{"formula": "Sr2ZrHfO6", "sg": "P4/mmm", "xc": "LDA", "volume per atom [A^3/atom]": 13.6}
{"formula": "Ti3VSi4", "sg": "Pm", "case": "at 20 GPa", "xc": "PBE", "volume per atom [A^3/atom]": 13.1}
{"formula": "tetragonal KInHf₂O₆", "sg": "P4/mmm, no. 123", "case": "at a pressure of 7.5 GPa", "xc": "PBEsol", "volume per atom [A^3/atom]": 12.9}
{"formula": "orthorhombic Sr₂Si", "xc": "PET-MAD-S 1.6 (machine-learned potential)", "volume per atom [A^3/atom]": 33.3, "expt.": "volume = 33.35 Å³/atom (diffraction)"}
{"formula": "trigonal GeSSe", "sg": "P3m1, no. 156", "xc": "PET-OMAD-S+D3(BJ) (machine-learned potential)", "volume per atom [A^3/atom]": 19.4}
{"formula": "zinc-blende InP", "sg": "F-43m", "xc": "LDA", "volume per atom [A^3/atom]": 25.1, "expt.": "volume = 25.03 Å³/atom (diffraction)"}
{"formula": "monoclinic Mg₂CdIn₂SiO₈", "sg": "Cm, no. 8", "case": "+1.6% (001) biaxial strain", "xc": "PET-OMAD-S (machine-learned potential)", "volume per atom [A^3/atom]": 12.1}
{"formula": "tetragonal AgZnH₂", "sg": "P4/mmm, no. 123", "xc": "PET-OMAD-S (machine-learned potential)", "volume per atom [A^3/atom]": 10.8}